First-principles data

r²SCAN run on zirconium tin sulfide Zr3SnS8, two-dimensional structure finished: calculated minimum direct energy gap = 0.449 eV
LDA run on magnesium cadmium zinc oxide MgCdZn2O4 (space group Amm2) finished: calculated minimum direct energy gap = 0.610 eV
GW (G₀W₀@LDA) run on Ga2AlP3 (space group P3m1) finished: calculated minimum direct energy gap = 2.896 eV
HSE03 run on scandium lead tantalum oxide ScPb2TaO6 (space group Amm2) finished: calculated minimum direct energy gap = 3.763 eV
LDA run on ZB InP finished: calculated minimum direct energy gap = 0.222 eV; vs measured: band gap 1.34 eV (zinc blende, 300 K)
PBEsol+D3 run on orthorhombic tridymite (SiO2) (space group C2221) finished: calculated minimum direct energy gap = 5.632 eV; vs measured: SiO2 (P42/mnm): optical gap 8.75 eV (single crystal, 290 K, optical absorption threshold)
PBEsol+D3(BJ) run on ordered Ga1.5Al0.5O3 (space group Cm), uniaxial strain ε = +2% along [010] finished: calculated minimum direct energy gap = 2.622 eV; vs measured: Ga1.5Al0.5O3 (alloy, monoclinic beta, C2/m): band gap 5.15 eV (film, XPS energy loss onset)
LDA+U run on barium hafnium zirconium oxide Ba2HfZrO6 (space group P4/mmm), P = 1.5 GPa finished: calculated minimum direct energy gap = 3.388 eV